Cd1 Mg1 O3 Zn1 in P3m1, Cu atom occupying a Zn lattice site, 1-in-4 replacement; HSE06+D3(BJ); computed width of the largest electronic gap close to E_F 2.366 eV; computed ε(lowest unoccupied) − ε(highest occupied) 2.366 eV; net magnetic moment of the simulation cell (spin only) 1 μB; maximum site-projected spin moment 0.745 μB
Si2 Sr1 in Pnma, neutral Si vacancy (site 2 of 3), 24-site supercell; GGA-PBE; computed width of the largest electronic gap close to E_F 0.296 eV; computed ε(lowest unoccupied) − ε(highest occupied) 0.026 eV; vs lab value: undoped Si2 Sr1 (P4132): band gap 0.04 eV (infrared optical conductivity)
Ge1 H1, two-dimensional (2D) nanosheet; HSE; computed width of the largest electronic gap close to E_F 2.142 eV; computed ε(lowest unoccupied) − ε(highest occupied) 2.142 eV
HfZrO4 in P-4m2; GGA-PBEsol; computed width of the largest electronic gap close to E_F 4.222 eV; computed ε(lowest unoccupied) − ε(highest occupied) 4.222 eV
ScBi2FeO6 in R3; DFT-LDA (remark: not the ground state); computed width of the largest electronic gap close to E_F 0.975 eV; computed ε(lowest unoccupied) − ε(highest occupied) 0.975 eV
Al4 S3 Se1 in P3m1, neutral Al vacancy (site 3 of 4), 32-site supercell; r2SCAN+D3(BJ); computed width of the largest electronic gap close to E_F 1.162 eV; computed ε(lowest unoccupied) − ε(highest occupied) 0.000 eV
alpha-NaFeO2-type NaInO2, neutral native O interstitial, 28-atom supercell, +2.4% in-plane biaxial strain, (0001)-oriented in the ordered crystal's frame; HSE06@PBE; computed width of the largest electronic gap close to E_F 2.793 eV; computed ε(lowest unoccupied) − ε(highest occupied) 2.793 eV; vs lab value: NaInO2 (R-3m): optical gap 3.85 eV (from a Tauc plot, at an unstated temperature, by diffuse reflectance, on a powder)
Ga1 In3 O6 in R3; DFT-LDA; computed width of the largest electronic gap close to E_F 0.973 eV; computed ε(lowest unoccupied) − ε(highest occupied) 0.973 eV
β-Li3PO4 in Pmn21; PBE0@PBE; computed width of the largest electronic gap close to E_F 8.494 eV; computed ε(lowest unoccupied) − ε(highest occupied) 8.494 eV; vs lab value: Li3PO4 (γ, Pnma): band gap 8.0 eV (single crystal)
Ca1 Ga4 O7 in C2/c; HSE06@PBE; computed width of the largest electronic gap close to E_F 4.179 eV; computed ε(lowest unoccupied) − ε(highest occupied) 4.179 eV
Pt2 S7 Sb1 Sn2 in Cm, close dopant pair; r2SCAN+D3(BJ); computed width of the largest electronic gap close to E_F 0.230 eV; computed ε(lowest unoccupied) − ε(highest occupied) 0.230 eV
HfSi5N8 in I-4; HSE06@PBE; computed width of the largest electronic gap close to E_F 4.772 eV; computed ε(lowest unoccupied) − ε(highest occupied) 4.772 eV